Computed values

Hf3Fe2In3 (space group P31m), Ga substituting for In, 1 in 9 by PBEsol → density of states within about 0.4 eV of the Fermi level 0.779 states/eV per atom
zirconium platinum germanide (Zr$_2$PtGe) (space group P2$_1$/m), (100) surface plane, 10.2 Å thick film by vdW-DF3-opt1 (remark: doubtful: it includes the strain energy of another functional's geometry) → surface energy 1.86 J/m²
tungsten aluminum nitride (WAlN$_2$) (space group P3m1), point defect V$_{Al}^{×}$ (site 1 of 2), simulation box of 32 atoms by HSE06 → density of states within about 0.4 eV of the Fermi level 0.211 states/eV per atom
intermetallic Hf$_3$RuPd$_2$, (110)-cut slab, approximately 9 Å thick, with Rh on the outermost Pd sites by HSE06 → work function 4.13 eV
La$_5$SiTe$_4$ (space group I4/m), point defect Ba$_{La}$ (next to 2 Si and 4 Te), on 1 of 20 sublattice sites by HSE06 (remark: doubtful: it includes the strain energy of another functional's geometry) → substitution energy 0.35 eV
Ti3GaC (space group Pm-3m), neutral Ga vacancy, 40-atom cell by r2SCAN → mean outward shift of the defect site's first shell of neighbours 0.058 Å, largest shift of a host atom 0.058 Å
Ba$_2$F$_2$BrI (space group P4mm), point defect Te$_{Br}$, on 1 of 4 sublattice sites by LDA (remark: doubtful: differences from other cells or methods may come from unequal k-meshes, smearings or other settings) → largest spin moment on one atom 0.322 μB
Ta3NbPt12 (space group Fmm2) by N12 (remark: doubtful: it includes the strain energy of another functional's geometry) → energy of mixing from TaPt3 and NbPt3 in the Pmmn structure -0.163 meV/atom
NaLi$_2$TeF (space group P4/mmm) by PBEsol → shear modulus (Hill average) 25.36 GPa, Young's modulus (Hill average) 62.21 GPa, energy of mixing from Na3TeF and Li3TeF in the Pm-3m structure 48.62 meV/atom, Poisson's ratio (Hill average) 0.227, longitudinal speed of sound in a polycrystal 4.437 km/s, transverse speed of sound in a polycrystal 2.638 km/s
La5GaAl2 (space group I4/mcm), neutral Al vacancy, 32-atom cell by r2SCAN+SOC → density of states within about 0.4 eV of the Fermi level 1.024 states/eV per atom
cesium rubidium telluride (CsRbTe$_3$) (space group Cc), point defect As$_{Te}$ (5-fold site), on 1 of 18 sublattice sites by BLYP → net spin moment of the cell 1 μB, largest spin moment on one atom 0.466 μB
(001)-oriented CuZn$_2$P$_2$O$_8$ surface (space group P-1), 18.4 Å thick film by r2SCAN → net magnetic moment 0.08 μB per atom
iridium gallium oxide (IrGa$_2$O$_6$) (space group Pnnm) by r2SCAN → density of states within about 0.4 eV of the Fermi level 0.445 states/eV per atom
zirconium titanium tin sulfide (ZrTiSnS$_6$) (space group P3m1) by HSE06+D3(BJ) → computed widest gap near the Fermi level 1.046 eV, computed gap between filled and empty levels 1.046 eV
BaCrO4 (space group Pnma), (100) surface, 4.5 Å film by HSE06 → computed band gap 4.60 eV [measured: bulk BaCrO4 (Pnma): band gap 2.63 eV (powder, UV-visible diffuse reflectance)]
alpha-TiAu, point defect Zr$_{Au}$, on 1 of 16 sublattice sites by TM (remark: doubtful: it includes the strain energy of another functional's geometry) → substitution energy 1.42 eV